DFT results

NbO₆Zr₂ in Immm, -2.4% (001) biaxial strain, out-of-plane dimension fixed / PBE / density of electronic states g(E) within roughly 0.2 eV on either side of the Fermi level 0.599 states/eV per atom / E_strain 23.58 meV atom⁻¹ / average in-plane stress (tensile positive) -14.83 GPa
MoN₅Ti₄ in P6̄m2 / PBEsol / crystal density 6.207 g/cm^3 / average nearest-neighbor distance ⟨dNN⟩ 2.113 angstrom / length of lattice vector a 2.854 angstrom / cell length c 13.55 angstrom / average nearest-neighbor distance at the 6-coordinate Ti site 2.138 angstrom
Mn2FeO3 in P2/m, -2.25% biaxial strain in the (001) plane / MACE-MPA-0 (machine-learned potential) / E_strain 10.42 meV atom⁻¹ / average in-plane stress (tensile positive) -6.581 GPa
Ag₄NiPdSn₂ in Pm / PBEsol / cell volume per atom 16.7 Å³/atom
AlB2-type scandium diboride / PBEsol / Debye temperature from elastic constants 1121 K; vs measured: Debye temperature 790 K (calorimetric)
BaSnN3 in Pm-3m / r2SCAN (remark: without LO-TO splitting) / top zone-centre optical mode 645 cm-1
BaCaCd₂O₄ in P4/mmm / SevenNet-0 (machine-learned potential) / lowest zone-center optical phonon frequency (negative if imaginary) -143.7 cm-1
MgO₃Zn₂ in P3m1 / PBEsol (remark: doubtful) / relative permittivity εr (electronic contribution, averaged over directions) 4.298 / orientationally averaged refractive index in the long-wavelength limit 2.073
GeMg₂O₆Si in R3, +1.5% (0001) biaxial strain / LDA / length of lattice vector a 4.894 angstrom / cell length c 13.38 angstrom / crystal density 4.404 g/cm^3 / average nearest-neighbor distance ⟨dNN⟩ 1.854 angstrom / minimum first-shell distance around Si 1.777 angstrom / maximum first-shell bond length around silicon 1.846 angstrom
tetragonal La-4310, +1.6% (001) biaxial strain / PET-OMat-S (machine-learned potential) / cell volume per atom 12.6 Å³/atom; vs measured: unstrained La4Ni3O10 (Cmce): volume 12.16 Å³/atom (diffraction)
ordered Ge₀.₅Si₅.₅C in R3m / PET-OMat-S (machine-learned potential) / c44 55.55 GPa / isotropic Poisson ratio (VRH) 0.244 / Vickers hardness (empirical model) 8.733 GPa / longitudinal wave velocity of the polycrystalline aggregate 7.902 km s⁻¹ / polycrystalline transverse sound velocity 4.598 km s⁻¹ / Debye temperature from elastic constants 584.0 K
SnMoSe4 in P-6m2, at 6 GPa / vdW-DF / density of states at the Fermi level 0.325 states/eV per atom